crystal & space group & method & result & measured \\
\hline
ZrPt7Si5Ge3 & Pm & PET-OMat-S (machine-learned potential) & Voigt–Reuss–Hill shear modulus 39.99 GPa; VRH Young's modulus 109.7 GPa; ν$_{VRH}$ 0.371; longitudinal wave speed c$_L$ in a polycrystal 4.131 km/s; transverse sound velocity v$_t$ of the polycrystalline aggregate 1.869 km/s; θ$_D$ from elastic constants 246.7 K & - \\
fluorite-type SrCl$_2$ & - & DFT (PBE) & Voigt–Reuss–Hill shear modulus 13.23 GPa; VRH Young's modulus 35.09 GPa; C11 66.87 GPa; C12 17.11 GPa; C44 8.42 GPa & shear modulus 14.69 GPa (fluorite, 300 K, Hill average from single-crystal constants, resonance), C11 68 GPa (fluorite, single crystal, 300 K, ultrasonic), C12 16.4 GPa (195 K, ultrasonic pulse echo), C44 9.45 GPa (fluorite, single crystal, 300 K, ultrasonic) \\
PtAgCu$_2$ & R-3m & PET-OMat-S (machine-learned potential) & Voigt–Reuss–Hill shear modulus 50.18 GPa; VRH Young's modulus 135.4 GPa; C11 243.4 GPa; C12 114.1 GPa; C13 101.7 GPa; C33 224.8 GPa & - \\
In$_4$P$_2$AsBi & R3m & SevenNet-l3i5 (machine-learned potential) & Voigt–Reuss–Hill shear modulus 19.44 GPa; VRH Young's modulus 50.66 GPa; C11 66.43 GPa; C12 28.03 GPa; C13 27.64 GPa; C33 89.38 GPa & - \\